First-principles data

## antiperovskite Co3SnC [Pm-3m]
r2SCAN results
incompressibility: 220 GPa

## AgBe2AlTe4 [I-4]
r2SCAN+rVV10 results
incompressibility: 56 GPa

## YCo2In [Fm-3m, no. 225]
r2SCAN results
incompressibility: 82 GPa

## YZr3Pt4Sn3Sb [P-43m]
r2SCAN results
incompressibility: 135 GPa

## Ir2SnSb4Te [Pnnm, no. 58]
r2SCAN results
incompressibility: 103 GPa

## RbBaSr3MgSbTe4 [P4/nmm]
r2SCAN results
incompressibility: 26 GPa

## ZnBe26O27 [F-43m, no. 216]
r2SCAN results
incompressibility: 221 GPa

## 2H-CuAlO2 [P63/mmc, no. 194]
r2SCAN results
incompressibility: 188 GPa
measured: CuAlO2 (R-3m): bulk modulus = 200 GPa (high-pressure X-ray diffraction)

## ordered Hg0.5Cd0.5Te [I-42d, no. 122]
r2SCAN+rVV10 results
incompressibility: 43 GPa

## Ca2BiTaO6 [P21, no. 4]
r2SCAN results
incompressibility: 128 GPa

## Gd2Si2O7 [P21/c, no. 14]
r2SCAN results
incompressibility: 113 GPa

## Na4Ga3Ti3O12Cl [P-43n]
r2SCAN results
incompressibility: 45 GPa

## Mg3VO4 [P2/c, no. 13]
r2SCAN+U results
incompressibility: 171 GPa

## AlN [I-43d, no. 220]
r2SCAN results
incompressibility: 211 GPa
measured: AlN (P63mc): bulk modulus = 200 GPa (polycrystal, ultrasonic)

## MgCo2MnO6 [R3, no. 146]
r2SCAN+U results
incompressibility: 214 GPa

## ordered CaYScZr0.5Ti0.5O6 [Pc, no. 7]
r2SCAN results
incompressibility: 176 GPa